crystal, space group, case, functional, calculated lowest direct bandgap [eV], experiment
Ba3 C3 N3 Rh1, No. 176, at 2 GPa, BEEF-vdW, 0.995, -
Al1 As3 Ga4 P2, No. 44, -, GW (G0W0 from HSE06), 2.212, -
Be1 Cd1 Mg1 S4 Sn1, No. 82, -, CAM-B3LYP, 4.719, -
O2 Si1, No. 182, -, RS-DDH, 9.998, "O2 Si1 (P42/mnm): optical gap = 8.75 eV (single crystal, 290 K, optical absorption threshold)"